Computed values

With r²SCAN, we obtain for Bi substituting for Si in Rh$_2$ThSi$_2$ in I4/mmm (site fraction 1/10) a cell parameter a of 4.153 angstrom, a c of 10.25 angstrom, a mean distance between the dopant and its 5 nearest neighbours of 2.699 angstrom and a relative variation of the volume per atom of 3.638 %.

Calculations on anti-CdI2-type Ta$_2$C(10-10) (film 13.4 angstroms in thickness) with GGA-PBE (remark: doubtful: it includes the strain energy of another functional's geometry) yield a surface energy of 3.81 J/m^2.

With PET-OMat-S+D3(BJ) (machine-learned potential), we obtain for a neutral Zn-site vacancy in ordered Mg$_{0.75}$Zn$_{0.25}$S in Pm-3m (32-site supercell, all Δμ = 0 relative to the elemental phases) a ΔE$_f$ of 2.62 eV.

With PBE+D3(BJ), we obtain for a 2D sheet of 2H-WSSe in P6$_3$mc (4 ML) an energy of cleavage of 0.68 J/m^2.

With vdW-DF-cx, we obtain for beta-TaNO(0 0 1) in P2$_1$/c (film 10.1 angstroms in thickness) an E$_{vac}$ − E$_{VBM}$ of 6.84 eV.

With GGA-PBEsol, we obtain for In substituting for Sb in geversite (PtSb$_2$) (site fraction 1/16) a DOS within ~0.4 eV of E$_F$ of 0.300 states/eV per atom.

Calculations on a 2D sheet of 2H-WTe$_2$ in P6$_3$/mmc (4 ML) with r2SCAN+rVV10 yield an energy of cleavage of 0.38 J/m^2.

With PBE+D3(BJ), we obtain for Bi substituting for Te in ordered MoS$_{1.5}$Te$_{0.5}$ in P3m1 (site fraction 1/4) an energy of substitution of 1.17 eV.

Calculations on rock-salt HfC in Fm-3m with GGA-PBE yield a DOS within ~0.4 eV of E$_F$ of 0.147 states/eV per atom, a directionally averaged bare plasma frequency of 3.529 eV and an orientation-averaged ρλ product of 27.44 10⁻¹⁶ Ω m².

With GGA-PBE, we obtain for AlBP$_2$ in Cm an orientationally averaged electronic relative permittivity ε$_r$,∞ of 9.773.

Calculations on TaVC$_2$ in R-3m with r²SCAN yield a DOS within ~0.4 eV of E$_F$ of 0.418 states/eV per atom.

With PBE+D3, we obtain for SnS$_2$(0 0 1) in Fd-3m (film 10.4 angstroms in thickness) an E$_{vac}$ − E$_{VBM}$ of 5.97 eV. As measured, SnS2 (2H polytype, hexagonal layered, P-3m1) has an ionisation energy of 6.44 eV (single crystal, (001) face, 300 K, XPS valence band and secondary electron cut-off).

Calculations on Zr substituting for Ti (site 1 of 3) in Ti$_5$CN$_4$ in R-3m (20% Zr doping) with GGA-PBEsol yield a DOS within ~0.4 eV of E$_F$ of 0.358 states/eV per atom.

With PET-OMAD-S (machine-learned potential), we obtain for GeSnPCl(11-20) in R3m (film 7.8 angstroms in thickness) a surface energy of 0.38 J/m^2.

Calculations on Ti$_2$WTaN$_4$ in P3m1 with LDA yield a DOS within ~0.4 eV of E$_F$ of 0.404 states/eV per atom.

Calculations on a neutral Sb-site vacancy (site 1 of 4) in a sheet of Bi$_2$Sb$_4$Te$_9$ (30-site supercell, all Δμ = 0 relative to the elemental phases) with PBE+D3(BJ) (remark: doubtful: it includes the strain energy of another functional's geometry) yield a ΔE$_f$ of 2.46 eV.